First-principles data

TiPtSi (Pnma), -2% biaxial strain in the (010) plane | PET-MAD-S 1.6 (machine-learned potential) (remark: without LO-TO splitting) | highest optical phonon frequency at Γ: 457 cm^-1
Zn2Cd4SeTe5 (Pmm2), +0.8% biaxial strain in the (010) plane | r²SCAN | m_e*: 0.10 mₑ
Ga2AlSbAs2 (I-4m2) | GGA-PBE | volume per atom: 25.7 Å³/atom
aluminum monoxycarbide (P3m1), on the lattice of Ga2CO | r²SCAN | calculated band gap E_g: 0.00 eV
MnFe3 (R-3m) | r²SCAN | magnetization M: 1.98 μB/atom
GeSb2S2Te2, free-standing 2D crystal | rVV10 (remark: doubtful) | E_vac − E_VBM: 6.36 eV
YNi5 (P6/mmm) | GGA-PBE | volume per atom: 13.6 Å³/atom; vs lab value: volume 13.65 Å³/atom (diffraction)
Mg2TiGeO6 (R3), at 10 GPa | r²SCAN | lattice parameter along the a axis: 4.941 Å | cell parameter along the c axis: 13.46 Å | density: 4.640 g/cm3 | mean NN distance: 1.879 Å | minimum first-shell distance around Ti: 1.871 Å | d_max from Ti to its first coordination shell: 2.047 Å
SnZnSe2 (P-6m2) | r2SCAN+rVV10 | calculated band gap E_g: 0.52 eV
Ga2AlP3 (C222), +3% biaxial strain in the (010) plane | revPBE+D3(BJ) | calculated band gap E_g: 1.35 eV
SnGe3Se3Te (Pm), +5.4% shear strain between [100] and [010] | GW (G0W0 from PBE) | calculated band gap E_g: 0.40 eV
SnIn (C2/m) | GGA-PBEsol | mean distance between the tin site and the 12 closest atoms: 3.330 Å
CoPt2NiSi4 (Pm), +1% biaxial strain in the (001) plane | GGA-PBE | density of states N(E) averaged over approximately E_F ± 0.2 eV: 0.271 states/eV per atom | strain energy: 2.499 meV atom⁻¹ | avg. in-plane stress (+ = tension): 2.940 GPa
Sn2SSe, sheet, +2.4% uniaxial strain along a shortest lattice vector | PET-OMAD-S (machine-learned potential) | strain energy: 1.876 meV atom⁻¹ | uniaxial membrane stress (negative in compression): 0.585 N/m
B2 CoFe, at 6 GPa | rSCAN | magnetization M: 2.39 μB/atom; vs lab value: CoFe (Pm-3m) at ambient pressure: saturation moment per atom 2.4 μB (nearly complete atomic order)
MgZnSe2 (Cm), -1.6% biaxial strain in the (100) plane | r²SCAN | hole effective mass (harmonic mean over directions): 0.462 mₑ | strain energy: 3.664 meV atom⁻¹ | avg. in-plane stress (+ = tension): -1.462 GPa
Pb3ZrHf2O9 (Cmmm) | r²SCAN (remark: doubtful) | formation energy: -2.70 eV atom⁻¹
WS2, sheet, +3.2% uniaxial strain in its plane, at right angles to a shortest lattice vector | GGA-PBE | strain energy: 11.93 meV atom⁻¹ | uniaxial membrane stress (negative in compression): 4.029 N/m
TiW2MoS8 (P3m1) | GGA-PBE (remark: doubtful: it includes the strain energy of another functional's geometry) | formation energy: -0.89 eV atom⁻¹
α-Sn (Fd-3m) | GGA-PBEsol | lattice parameter along the a axis: 6.542 Å | density: 5.633 g/cm3 | mean NN distance: 2.833 Å | d_min(Sn–any atom): 2.833 Å; vs lab value: a = 6.46 Å (α), density 5.765 g/cm³ (diamond, 293 K)
fcc copper | r²SCAN | volume per atom: 11.5 Å³/atom; vs lab value: volume 11.83 Å³/atom (diffraction)
WMo3S6Se2 (Cm), at 2 GPa | r2SCAN+D3(BJ) | calculated min. direct gap: 1.553 eV
chalcopyrite CuGaS2 (I-42d) | GGA-PBE | density: 4.271 g/cm3 | mean NN distance: 2.316 Å | lattice parameter along the a axis: 5.373 Å | cell parameter along the c axis: 10.63 Å | mean distance between the sulfur site and the 4 closest atoms: 2.319 Å; vs lab value: density 4.35 g/cm³ (gallite, calculated from X-ray cell), a = 5.36 Å (298 K)
PtNiSi (F-43m), at 5 GPa | PET-OMat-S (machine-learned potential) | lowest Γ-point phonon frequency excluding acoustic modes (imaginary reported as negative): 191.2 cm^-1
Mg2CuZnO4 (Amm2) | GGA-PBEsol | density of states N(E) averaged over approximately E_F ± 0.2 eV: 0.479 states/eV per atom | spin polarization near the Fermi level: -88.47 % | highest spin magnetic moment among all atomic sites: 0.580 μ_B
Ge3Si3N8 (Cc), +2% biaxial strain in the (001) plane | HSE06@PBE | calculated min. direct gap: 4.321 eV
Nb2TiVS8 (Cm), +3% biaxial strain in the (001) plane | HSE | highest spin magnetic moment among all atomic sites: 1.602 μ_B
Hf2MoTi2N5 (Imm2) | GGA-PBE | density: 9.657 g/cm3 | mean NN distance: 2.172 Å | lattice parameter along the a axis: 3.092 Å | lattice constant b: 4.425 Å | cell parameter along the c axis: 15.55 Å | mean distance between the molybdenum site and the 6 closest atoms: 2.213 Å
ScAlO3 (I4/mcm), at 12 GPa | GGA-PBEsol | lattice parameter along the a axis: 4.997 Å | cell parameter along the c axis: 7.102 Å | density: 4.493 g/cm3 | mean NN distance: 1.881 Å | minimum first-shell distance around Al: 1.775 Å | d_max from Al to its first coordination shell: 1.849 Å; vs lab value: ScAlO3 (perovskite, Pnma) at ambient pressure: density 4.28 g/cm³
WSSe (P-6m2), +1.5% biaxial strain in the (0001) plane | PET-OMat-S+D3(BJ) (machine-learned potential) | strain energy: 6.505 meV atom⁻¹ | avg. in-plane stress (+ = tension): 3.613 GPa
FeCoNi2 (Pmma) | AM05 (remark: doubtful: it includes the strain energy of another functional's geometry) | formation energy: -0.05 eV atom⁻¹
Ru5Mo3 (R32) | PET-OMat-S (machine-learned potential) | lowest Γ-point phonon frequency excluding acoustic modes (imaginary reported as negative): 89.91 cm^-1